Q: What does DFT (PBEsol) give for NiMn (R-3m, no. 166) (remark: doubtful)?
A: The V/N is 10.3 Å^3/atom.
Measurements on NiMn (P4/mmm) find a volume of 11.89 Å³/atom (diffraction).

Q: What does DFT-LDA give for Ga<sub>2</sub>AlP<sub>3</sub>(11-20) surface (P3m1, no. 156) (5.8 Å thick layer)?
A: The theoretical lowest direct band-gap energy E<sub>dir</sub> is 0.604 eV.

Task: estimate the rSCAN result for ReSnS<sub>2</sub>Te<sub>2</sub> (Imm2, no. 44).
Answer: near-Fermi-level density of states (DOS, window half-width ≈ 0.4 eV) 0.369 states/eV per atom

Q: What does non-SCC DFTB (tight binding) give for cristobalite SiO<sub>2</sub>(110) surface (P4<sub>1</sub>2<sub>1</sub>2, no. 92) (10.5 Å thick layer)?
A: The surface energy per unit area is 3.75 J/m^2.
Experimentally, SiO2 (amorphous) has a mean surface energy of 0.27 J/m² (surface enthalpy).

Q: What does r2SCAN meta-GGA give for TaNb<sub>4</sub>Ru<sub>5</sub>(100) surface (C2/m, no. 12) (6.6 Å thick layer)?
A: The surface energy per unit area is 2.59 J/m^2.

Q: What does DFT (PBE) give for lithium incorporated on the iron sublattice (LiFe) in a sheet of FeS (5.56% Li doping)?
A: The near-Fermi-level density of states (DOS, window half-width ≈ 0.4 eV) is 0.528 states/eV per atom.

Q: What does r2SCAN meta-GGA give for a neutral W-on-Mo antisite (site 3 of 3) in W3Mo5N8 (Cm) (32-atom cell)?
A: The near-Fermi-level density of states (DOS, window half-width ≈ 0.4 eV) is 0.346 states/eV per atom.

Task: estimate the DFT (PBEsol) result for AlB<sub>3</sub>N<sub>4</sub> (Cm, no. 8).
Answer: theoretical energy gap 4.36 eV